Simulation summary

Crystal, Space group, Functional, Bulk modulus [GPa], measured
cubic TiTa3N4, Pm-3m, DFT (r2SCAN), 341, -
orthorhombic Sc5Ge2Se2, Cmce, DFT (r2SCAN), 82, -
monoclinic Ag2CdSiSeS3, Cm, DFT (r2SCAN), 59, -
orthorhombic K2ZnSi2O6, C222_1, r2SCAN+rVV10, 61, -
orthorhombic Ni7Ge4, Imm2, DFT (r2SCAN), 179, -
monoclinic YInS3, P2_1/m, DFT (r2SCAN), 38, -
rhombohedral Sc3Te2S2, R-3m, DFT (r2SCAN), 33, -
hexagonal YNi3ZnAl, P-62m, DFT (r2SCAN), 134, -
Ba4Sn9Bi3, R3m, r2SCAN+rVV10, 34, -
hexagonal YZrB4, P6/mmm, DFT (r2SCAN), 202, -
monoclinic Cu2HgSiSeS3, Cm, r2SCAN+rVV10, 80, -
CdIn2GeAs4, I-4, r2SCAN+rVV10, 62, -
tetragonal VNi15Al4, P4/mmm, DFT (r2SCAN), 210, -
monoclinic MnFe5Al6, C2/m, DFT (r2SCAN), 112, -
Hf3C2O, C2/m, DFT (r2SCAN), 231, -
TaMnP, Pnma, DFT (r2SCAN), 201, -
Fe3Al2Si4, Cmcm, DFT (r2SCAN), 191, -
monoclinic Ca2Cu2HfS5, C2/m, DFT (r2SCAN), 65, -
monoclinic La5Te7, C2/m, DFT (r2SCAN), 46, -
tetragonal Zr4RhAg, P4/mmm, DFT (r2SCAN), 122, -
orthorhombic Ti7Sn3H2, Cmmm, DFT (PBEsol), 127, -
Bi3O3Se, R-3, DFT (r2SCAN), 31, -
MgGa2S4, C2/c, DFT (r2SCAN), 46, -
Ni4Cu3Si, I4/mmm, DFT (r2SCAN), 204, -
Sr2Zn2As3, C2/m, DFT (r2SCAN), 55, -
NaInSi2O6 pyroxene, -, r2SCAN+rVV10, 112, "bulk modulus = 109 GPa (single crystal, single-crystal X-ray diffraction in a diamond anvil cell to 7.83 GPa)"
tetragonal Nb4CoSi, P4/mcc, DFT (r2SCAN), 200, -
monoclinic LiCu3Ge, P2_1/m, DFT (r2SCAN), 108, -
tetragonal Tl2InGaTe4, I-42m, r2SCAN+rVV10, 28, -
tetragonal NaMg4Ag5, P4/mmm, DFT (r2SCAN), 53, -
orthorhombic HfCoBe, Pnma, DFT (r2SCAN), 161, -
mullite-type SmMn2O5, -, DFT (r2SCAN), 178, -